| Crystal | Space group | Case | observed | Theory | Volume [Å³ per atom] |
|---|---|---|---|---|---|
| Ta2CN | P3m1 | - | - | optB88-vdW | 13.5 |
| Ba$_{2}$YZrO$_{6}$ | #12 | -1.2% biaxial strain in the (001) plane | - | DFT-PBEsol | 15.3 |
| LaNbAl$_{4}$ | #216 | - | - | r2SCAN-L | 18.9 |
| ordered GeS$_{0.375}$Se$_{0.5}$Te$_{0.125}$ | #160 | - | - | PET-MAD-S 1.6 (machine-learned potential) | 23.3 |
| In$_{5}$N$_{4}$P | #160 | -1.5% uniaxial strain along [0001] | - | PET-OMat-S (machine-learned potential) | 17.7 |
| Ca$_{2}$SrMg | #65 | - | - | SG4 | 39.1 |
| RhAu | #141 | - | - | HISS | 15.9 |
| Sc$_{2}$SnP | #166 | - | - | DFT-PBEsol | 21.0 |
| Mg$_{3}$Zn$_{3}$S$_{2}$Te$_{4}$ | #156 | - | - | DFT-HSE06 | 27.8 |
| Ta$_{3}$V$_{2}$CN$_{4}$ | #187 | - | - | SCAN | 10.0 |
| Hf$_{2}$SnS$_{6}$ | #164 | at 1 GPa | - | rVV10 | 22.4 |
| AgPtCu | #129 | - | - | MACE-MPA-0 (machine-learned potential) | 15.1 |
| PdAuIn$_{2}$ | #164 | +3% biaxial strain in the (0001) plane | - | DFT (LDA) | 21.1 |
| BaPtBiO6 | P312 | - | - | r2SCAN+rVV10 | 16.2 |
| calcium titanate-type magnesium aluminum oxide | - | - | MgAl2O4 (Fd-3m): volume 9.45 Å³/atom (diffraction) | MACE-MPA-0+D3(BJ) (machine-learned potential) | 8.6 |
| Ta$_{3}$N$_{2}$ | #167 | - | - | HISS+SOC | 12.1 |
| ordered CaS$_{0.2}$Se$_{0.8}$ | #71 | - | - | DFT-PBEsol | 24.7 |
| GaIn3As2BiSb | Cm | - | - | WC | 31.2 |
| LaOsSi$_{3}$ | #107 | -2% biaxial strain in the (001) plane | - | rev-vdW-DF2 | 17.9 |
| MgCdS2 | P4/mmm | - | - | MS-PBEl | 19.5 |
| BeCN$_{2}$ | #119 | - | - | r2SCAN-L | 9.4 |
| Hf2Au3Cu | P4mm | - | - | r2SCAN+D3(BJ) | 17.3 |
| In$_{5}$GaAsP$_{3}$Sb$_{2}$ | #1 | - | - | HISS | 27.5 |
| Sr2AuO2Br | R-3m | - | - | r2SCAN+D3(BJ) | 22.8 |